Calculated properties

Pt$_{2}$Pd$_{2}$Ni$_{2}$AlGa in Pmmm, 1/1 superlattice; DFT (r2SCAN) (remark: doubtful); volume: 13.5 Å³/atom
CuNiZn2Ge in P2/c, 2 + 2 superlattice; hybrid DFT (HSE06); calculated band gap: 0.00 eV
NbRuCoAl in F-43m; SOGGA; formation energy: -0.46 eV/atom
MnPd$_{4}$Ni$_{3}$ in I4/mmm; PET-OMat-S (machine-learned potential); volume: 13.6 Å³/atom
Zr$_{8}$Rh$_{2}$CuAg in Pmmm, 1/1 superlattice; PET-OMAD-S (machine-learned potential); bulk modulus: 122 GPa
Sc$_{4}$SnGeS$_{2}$ in P2/m, 1/1 superlattice; DFT-PBEsol; formation energy: -1.34 eV/atom
Sc$_{2}$HfZrN$_{4}$ in P4/mmm, 1/1 superlattice; r2SCAN-L; volume: 11.6 Å³/atom
Sc$_{2}$GeS in R$\bar{3}$m; PET-MAD-S 1.6 (machine-learned potential); formation energy: -1.52 eV/atom
Cu$_{3}$FeSe$_{4}$ in P$\bar{4}$3m; DFT (r2SCAN); calculated band gap: 0.00 eV
MoAs$_{2}$ in P6$_{3}$/mmc; LAK; calculated band gap: 0.00 eV [measured: MoAs2 (C2/m): band gap 0 eV (a metal, no gap)]
NaLiTiCrSe$_{4}$ in P2, 2/2 superlattice; DFT (r2SCAN); volume: 20.1 Å³/atom
wurtzite GaAs; DFT (LDA); volume: 22.3 Å³/atom [measured: GaAs (F-43m): volume 22.59 Å³/atom (diffraction)]
NaSbSe$_{2}$ in R$\bar{3}$m; LAK (remark: doubtful: it includes the strain energy of another functional's geometry); formation energy: -0.65 eV/atom
K$_{2}$AlInSb$_{2}$ in P2/m, 2/2 superlattice; PET-OMAD-S (machine-learned potential); formation energy: -0.32 eV/atom
FeCoGaGe in P4/nmm, 1/1 superlattice; BEEF-vdW; density of states within about 0.4 eV of the Fermi level: 0.568 states/eV per atom
AgAuAl$_{2}$ in Pm, 3/3 superlattice; hybrid DFT (HSE06); formation energy: -0.22 eV/atom
Rb$_{2}$AgAuC$_{4}$ in Pmmm, 1/1 superlattice; DFT (r2SCAN); formation energy: 0.17 eV/atom
Bi$_{2}$TaVO$_{8}$ in P2/c, 2/2 superlattice; DD-RSH-CAM; calculated band gap: 4.94 eV
BaGaSnH in P3m1; DFT-PBEsol; formation energy: -0.56 eV/atom
Rb$_{2}$Zn$_{2}$AsP in P$\bar{3}$m1, 2/2 superlattice; DFT (r2SCAN); formation energy: -0.57 eV/atom
SnHgSe$_{2}$, 2D sheet; EV93; calculated band gap: 0.50 eV
PNBrCl in Cm, 1/1 superlattice; PBEsol+D3(BJ) (remark: doubtful); electron effective mass: 4.58 m_e
Cu4Ge2TeSSe4 in Cm, 1 + 1 superlattice; DFT (r2SCAN); formation energy: -0.26 eV/atom
ordered GeSe$_{0.5}$Te$_{0.5}$, 2D sheet, parallel bilayer, Se-on-Ge stacking; rev-vdW-DF2 (remark: doubtful); work function: 3.68 eV
Ta$_{4}$Al$_{3}$Si$_{3}$ in P2/m, 1/1 superlattice; DFT (r2SCAN); calculated band gap: 0.00 eV
U$_{2}$SbAsSe$_{2}$ in P2$_{1}$/m, 2/2 superlattice; DFT (r2SCAN); volume: 24.7 Å³/atom
HfGe2 in Cmcm; BLYP; density of states within about 0.4 eV of the Fermi level: 0.298 states/eV per atom
TaRhCuNi3 in R3m; DFT-PBEsol; formation energy: -0.26 eV/atom
Nb$_{2}$Mo$_{2}$C$_{3}$ in R3m, 4/4 superlattice; SOGGA (remark: doubtful: it includes the strain energy of another functional's geometry); formation energy: -0.34 eV/atom
BaSrO2 in P-3m1, 2 + 2 superlattice; rigid-ion Morse (force field); bulk modulus: 63 GPa
Sb$_{2}$S$_{2}$Te, 2D sheet, 180°-twisted bilayer, S-on-S stacking; DFT (LDA); electron affinity: 5.09 eV
MoP in Pnma; hybrid DFT (HSE06) (remark: doubtful: the average over energy may be far from the value at the Fermi level itself, and can even change the other way); density of states within about 0.4 eV of the Fermi level: 0.370 states/eV per atom